[PET-OMAD-S (machine-learned potential)] ordered Zn0.5Hg0.5S (Pmn21), under biaxial strain of +0.75% in the (001) plane (remark: without LO-TO splitting): highest zone-center phonon frequency = 321 cm⁻¹
[GGA-PBEsol] YScSi2 (Amm2) (remark: without LO-TO splitting): highest zone-center phonon frequency = 377 cm⁻¹
[HISS] W5Ag (Cmmm) (remark: without LO-TO splitting): highest zone-center phonon frequency = 219 cm⁻¹
[r²SCAN] Co1 Ni1 Zr2 (P21/m), P = 8 GPa (remark: without LO-TO splitting): highest zone-center phonon frequency = 244 cm⁻¹
[r²SCAN] GaAlS3 (Cc), +1.5% uniaxial strain along [001] (remark: without LO-TO splitting): highest zone-center phonon frequency = 501 cm⁻¹
[r²SCAN] φ-AgIn2 (remark: without LO-TO splitting): highest zone-center phonon frequency = 162 cm⁻¹
[rVV10] Sb4Te4SeS (P2/m) (remark: without LO-TO splitting): highest zone-center phonon frequency = 171 cm⁻¹
[PET-OMAD-S (machine-learned potential)] Al1 N1 (P42/mnm) (remark: without LO-TO splitting): highest zone-center phonon frequency = 794 cm⁻¹ [expt.: Al1 N1 (F-43m): highest zone-centre phonon = 646 cm⁻¹ (film, infrared spectroscopic ellipsometry)]
[GGA-PBEsol] C16 Zr2Ni (I4/mcm) (remark: without LO-TO splitting): highest zone-center phonon frequency = 226 cm⁻¹
[PET-OMat-S (machine-learned potential)] Ag1 Au2 In2 Sn1 (P-4m2) (remark: without LO-TO splitting): highest zone-center phonon frequency = 140 cm⁻¹
[GGA-PBEsol] As1 Be1 Li1 (P63mc) (remark: without LO-TO splitting): highest zone-center phonon frequency = 509 cm⁻¹
[r²SCAN] Cu2 Ge1 Te4 Zn1 (I-4) (remark: without LO-TO splitting): highest zone-center phonon frequency = 214 cm⁻¹
[PET-OMat-S (machine-learned potential)] Al1 Ga1 La1 (P63/mmc) (remark: without LO-TO splitting): highest zone-center phonon frequency = 319 cm⁻¹
[PET-OMAD-S (machine-learned potential)] Mo2 Nb1 Ru1 (P4/mmm) (remark: without LO-TO splitting): highest zone-center phonon frequency = 251 cm⁻¹
[SevenNet-l3i5 (machine-learned potential)] Hf1 Mg2 O8 Sn1 Zn2 (C2/m) (remark: without LO-TO splitting): highest zone-center phonon frequency = 654 cm⁻¹
[GGA-PBEsol] Ni1 Ru1 Sn2 V2 (I-42d), constrained to the Ta2RuNiSn2 lattice (remark: without LO-TO splitting): highest zone-center phonon frequency = 246 cm⁻¹
[GGA-PBEsol] C1 Pb2 Si1 (P3m1) (remark: without LO-TO splitting): highest zone-center phonon frequency = 774 cm⁻¹
[LDA] Au1 In1 Zn1 (F-43m) (remark: without LO-TO splitting): highest zone-center phonon frequency = 154 cm⁻¹
[HSE06+D3(BJ)] 1T-TaS2 (P-3m1), under uniaxial strain of +2.4% in the [11-20] direction (remark: without LO-TO splitting): highest zone-center phonon frequency = 396 cm⁻¹ [expt.: unstrained TaS2 (2H, P63/mmc): highest zone-centre phonon = 404 cm⁻¹ (single crystal, 300 K, Raman spectroscopy)]
[GGA-PBEsol] ordered Cs0.6Li0.4I (Imm2) (remark: without LO-TO splitting): highest zone-center phonon frequency = 316 cm⁻¹
[HSE] BaZrWO6 (P312) (remark: without LO-TO splitting): highest zone-center phonon frequency = 809 cm⁻¹
[r²SCAN] wurtzite CdO (P63mc) (remark: without LO-TO splitting): highest zone-center phonon frequency = 439 cm⁻¹ [expt.: CdO (rocksalt, Fm-3m): highest zone-centre phonon = 262 cm⁻¹ (infrared measurements)]
[r²SCAN] MgHg2ZnTe4 (P3m1), +1.12% shear strain between [11-20] and [0001] (remark: without LO-TO splitting): highest zone-center phonon frequency = 262 cm⁻¹
[PET-OMat-S (machine-learned potential)] Ga1 La3 Zn2 (P4/mmm) (remark: without LO-TO splitting): highest zone-center phonon frequency = 121 cm⁻¹
[rVV10] Bi2 O1 Se2 (C2/m) (remark: without LO-TO splitting): highest zone-center phonon frequency = 507 cm⁻¹
[r²SCAN] Ba1 Li2 S4 Si1 (I-42m) (remark: without LO-TO splitting): highest zone-center phonon frequency = 510 cm⁻¹
[HSE] VCu (Pm-3m) (remark: without LO-TO splitting): highest zone-center phonon frequency = 214 cm⁻¹
[PET-OMAD-S (machine-learned potential)] Al3 As4 Ga2 P1 (Imm2), P = 1 GPa (remark: without LO-TO splitting): highest zone-center phonon frequency = 419 cm⁻¹
[GGA-PBEsol] C4 Ta1 Ti1 V2 (R3m) (remark: without LO-TO splitting): highest zone-center phonon frequency = 729 cm⁻¹
[SevenNet-0 (machine-learned potential)] Co1 Ni2 (I4/mmm), under biaxial strain of -1% in the (001) plane (remark: without LO-TO splitting): highest zone-center phonon frequency = 271 cm⁻¹
[vdW-DF-cx] Ni1 Se2 (P-3m1), under biaxial strain of -1.2% in the (0001) plane (remark: without LO-TO splitting): highest zone-center phonon frequency = 278 cm⁻¹
[GGA-PBEsol] scheelite SrWO4, under uniaxial strain of +1.5% in the [110] direction, other dimensions fixed (remark: without LO-TO splitting): highest zone-center phonon frequency = 911 cm⁻¹ [expt.: unstrained SrWO4 (I41/a): highest zone-centre phonon = 921 cm⁻¹ (room-temperature Raman scattering)]